- tetragonal Li2SrCl4 (I-42d): r²SCAN volume 23 Å³ per atom
- orthorhombic Sr2PbO4 (strontium orthoplumbate) (Pbam): r²SCAN volume 16 Å³ per atom [experimental value: volume = 15.47 Å³/atom (diffraction)]
- orthorhombic Sr2AsF (Pmmn): r²SCAN volume 27 Å³ per atom
- monoclinic LaRuSi2 (P2_1/m): r²SCAN volume 19 Å³ per atom
- tetragonal NbFe3Ni12 (P4/mmm): r²SCAN volume 11 Å³ per atom
- cubic V3Fe (Fm-3m): r²SCAN volume 13 Å³ per atom
- monoclinic LiLa2RuO6 (P2_1/c): r²SCAN+rVV10 volume 12 Å³ per atom [experimental value: volume = 12.20 Å³/atom (diffraction)]
- MnNi6Al (P4/mmm): r²SCAN volume 11 Å³ per atom
- hexagonal MoNiP (P-62m): r²SCAN volume 12 Å³ per atom [experimental value: volume = 12.24 Å³/atom (diffraction)]
- tetragonal BaLa2Fe2O7 (I4/mmm): r²SCAN volume 13 Å³ per atom
- monoclinic sodium dodecahydrododecaborate: r²SCAN volume 10 Å³ per atom [experimental value: volume = 10.06 Å³/atom (293 K, diffraction)]
- CaY2Se2S2 (P2/m): r²SCAN volume 27 Å³ per atom
- tetragonal Sr4Mo3O10 (I4/mmm): r²SCAN volume 13 Å³ per atom
- orthorhombic ScHfSi2 (Amm2): r²SCAN volume 17 Å³ per atom
- cubic Tm2O3 (thulia) (Ia-3): r²SCAN volume 14 Å³ per atom [experimental value: volume = 14.43 Å³/atom (diffraction)]
- ZrNiGa (P-62c): r²SCAN volume 16 Å³ per atom
- monoclinic indium orthovanadate (C2/m): r²SCAN volume 14 Å³ per atom [experimental value: InVO4 (Cmcm): volume = 13.53 Å³/atom (diffraction)]
- Mg2InPN4 (Pmn21): r²SCAN volume 12 Å³ per atom
- tetragonal ordered Mg0.8Zn0.2O (I4/m): HSE volume 9 Å³ per atom
- triclinic C20H4B2F10 (P-1): HSE06+D3 volume 11 Å³ per atom
- orthorhombic Ag3PTe4 (Pmn2_1): r²SCAN+rVV10 volume 30 Å³ per atom
- tetragonal AlRu2O6 (P4_2/mnm): r²SCAN volume 10 Å³ per atom
- orthorhombic Ba2GaSbS5 (Pnma): r²SCAN+rVV10 volume 27 Å³ per atom
- tetragonal CuSbAs2 (I-42d): r²SCAN+rVV10 volume 24 Å³ per atom
- Y2Ir2Ge (Immm): r²SCAN volume 20 Å³ per atom
- tetragonal Hf3GeO8 (I-42m): r²SCANh volume 11 Å³ per atom
- cubic potassium cesium antimonide: r²SCAN+rVV10 volume 39 Å³ per atom
- monoclinic Na2S4O6·2H2O (C2): r²SCAN volume 13 Å³ per atom
- FeCoGa (P-3m1): r²SCAN volume 12 Å³ per atom
- Ti5Ge2Sb2 (Cmce): r²SCAN volume 18 Å³ per atom
- rhombohedral SrTi(BO3)2 (R-3): r²SCAN volume 11 Å³ per atom
- monoclinic Ti3ON (C2/m): r²SCAN volume 11 Å³ per atom